Computed values

Task: estimate the r2SCAN result for the (10-11) surface of GeBi2Se2Te2 in R-3m (10.7 Å film) (remark: doubtful: so small a gap may close between the k-points).
Answer: theoretical E_gap 0.03 eV

Task: estimate the HSE06 result for the (11-20) rhombohedral B2NP surface in R3m (5.8 Å film).
Answer: theoretical E_gap 2.03 eV

Q: What does HSE06 give for rhombohedral GST-124 in R3m (remark: doubtful: the step to a band edge, which was taken from another method's bands, may not hold here)?
A: The theoretical E_gap is 0.35 eV.

Q: What does r2SCAN give for the (101) alpha-diplatinum silicide surface (9.8 Å film)?
A: The theoretical E_gap is 0.00 eV.

Q: What does HSE06@PBE give for the (11-20) rhombohedral RbO3Cl surface in R3m (9.1 Å film)?
A: The theoretical E_gap is 6.54 eV.

Task: estimate the HSE06 result for a film, in (110) orientation, of BaMg2N2 (about 11 Å thick (on the ordered crystal's own axes), with Ca for the outermost Ba).
Answer: theoretical E_gap 0.59 eV

Task: estimate the PBE result for the (11-20) rhombohedral Pb4S3Se surface in R-3m (8.4 Å film).
Answer: theoretical E_gap 1.19 eV

Q: What does SCAN give for rhombohedral InAlS3 in R-3?
A: The theoretical E_gap is 1.75 eV.

Task: estimate the PBE0@PBE result for the (11-20) surface of PbCdSSe in R3m (10.6 Å film).
Answer: theoretical E_gap 3.04 eV

Task: estimate the HSE06@PBE result for the (110) surface of zinc-blende SiGe in F-43m (11.9 Å film, hydrogen-capped).
Answer: theoretical E_gap 1.60 eV
Experimentally, Si0.5Ge0.5 (alloy, amorphous) has an optical gap of 1.45 eV (film, hydrogenated a-Si,Ge:H, about 50 at.% Ge, glow discharge, Tauc plot).

Task: estimate the r2SCAN result for LaSi2NbO8 in I-4m2.
Answer: theoretical E_gap 2.66 eV

Q: What does SCAN give for monoclinic ZrHf5C6 in C2/m?
A: The theoretical E_gap is 0.00 eV.

Task: estimate the PBE result for the (001) B33 ZrNi surface in Cmcm (10.2 Å film).
Answer: theoretical E_gap 0.00 eV
In the lab, bulk ZrNi (CrB type, Cmcm) shows a band gap of 0 eV (a metal, no gap).

Q: What does PBE give for the (100) surface of LaNi2P2 in I4/mmm (4.0 Å film)?
A: The theoretical E_gap is 0.00 eV.
In experiments on bulk LaNi2P2 (I4/mmm), the band gap is 0 eV (a metal, no gap).

Q: What does PBE give for a 2D sheet of CdMnBr4?
A: The theoretical E_gap is 1.64 eV.

Task: estimate the PBE result for the (010) orthorhombic Zr6CN5 surface in Cmmm (6.9 Å film).
Answer: theoretical E_gap 0.00 eV